Computed values

formula & symmetry & case & theory & remark & result & experiment \\
\hline
CuPt-ordered InAs0.5Sb0.5 & - & pressure: 4 GPa & DFT (r2SCAN) & - & volume per atom 29.7 Å3/atom & - \\
rhombohedral Ca6W2N6O & R-3, rhombohedral & pressure: 6 GPa & DFT (r2SCAN) & - & strong-absorption edge at α = 10 × 10⁴ cm⁻¹ 1.956 eV; reflectance R at λ = 589 nm 26.77 %; real part of the complex refractive index at 589 nm 2.977; extinction coefficient at 589 nm 0.667; real part of the complex refractive index at 193 nm 1.923; extinction coefficient at 193 nm 1.449 & - \\
trigonal Na2TeF6 & P-31m, trigonal & ordered, space group P-31m, 33% unlike pairs & PET-MAD-S 1.6+D3(BJ) (machine-learned potential) & - & enthalpy of formation -2.20 eV per atom & - \\
tetragonal Fe-Ni-Cu compound FeNiCu2 & P4mm, tetragonal & - & EAM (force field) & - & GH 51.67 GPa; Hill-averaged Young's modulus 137.8 GPa; elastic constant C11 239.8 GPa; elastic constant C12 55.96 GPa; elastic constant C13 121.2 GPa; elastic constant C33 164.4 GPa & - \\
tetragonal Ca2ZnGe2O7 & P-421m, tetragonal & - & DFT-PBEsol & - & volume per atom 13.6 Å3/atom & volume 13.66 Å³/atom (diffraction) \\
orthorhombic Mn-Fe-Pd-Ni compound MnFe3Pd3Ni & Pmm2, orthorhombic & pressure: 8 GPa & DFT-PBEsol & - & D(E) averaged from about 0.2 eV below to about 0.2 eV above EF 0.727 states/eV per atom; electron spin polarization in an energy window around EF -44.37 %; largest atomic spin magnetic moment 3.300 μ_B & - \\
rhombohedral Y2CoWO6 (yttrium cobalt tungsten oxide) & R-3, rhombohedral & spin-restricted & r²SCAN+rVV10 & - & D(E) averaged from about 0.2 eV below to about 0.2 eV above EF 0.505 states/eV per atom; energy difference ΔE relative to the calculation started from ferromagnetic (FM) order 1284 meV per Co atom & - \\
tetragonal Fe-Co-Sn compound FeCo2Sn & P4/mmm, tetragonal & (001)-plane biaxial strain: +1.6% & PBEsol+DMFT & - & largest long-lived d-shell local moment in the paramagnetic state 2.574 μ_B; maximum instantaneous local moment of a d shell 2.759 μ_B & - \\
orthorhombic Cu-Mo compound Cu3Mo13 & Amm2, orthorhombic & applied [100]–[001] shear of +1.5% & PET-OMAD-S (machine-learned potential) & - & total energy per atom referenced to zero strain 0.889 meV per atom; shear stress 1.277 GPa & - \\
cubic Ti3SnO (titanium tin oxide) & Pm-3m, cubic & - & SevenNet-0 (machine-learned potential) & without LO-TO splitting & highest phonon wavenumber at q = 0 (without LO–TO splitting) 256 cm⁻¹ & - \\
tetragonal Ti2SiSbTe2 & P-4m2, tetragonal & fixed Ti2SiAsTe2 cell & r²SCAN+D3(BJ) & - & bulk modulus 76 GPa & - \\
cubic TiSe2 (titanium selenide) & Pa-3, cubic & - & r²SCAN+rVV10 & - & volume per atom 20.8 Å3/atom & TiSe2 (P-3m1): volume 21.80 Å³/atom (diffraction) \\
monoclinic BaTa2Se2S4 & Cm, monoclinic & pressure: 1 GPa & DFT (r2SCAN) & - & calculated band gap Eg 1.27 eV & - \\
NbFeIrNi & Pmmm & spins 120° spiral & DFT (LDA) & - & calculated band gap Eg 0.00 eV & - \\
Ta3Pb & I-42m & -4.5% biaxial strain in the (110) plane & DFT-PBEsol & - & D(E) averaged from about 0.4 eV below to about 0.4 eV above EF 0.700 states/eV per atom; total energy per atom referenced to zero strain 48.38 meV per atom; mean in-plane stress (negative in compression) -6.831 GPa & - \\
monoclinic Pt-Ni-Ag compound Pt2NiAg3 & C2/m, monoclinic & - & DFT (LDA) & - & D(E) averaged from about 0.2 eV below to about 0.2 eV above EF 0.643 states/eV per atom & - \\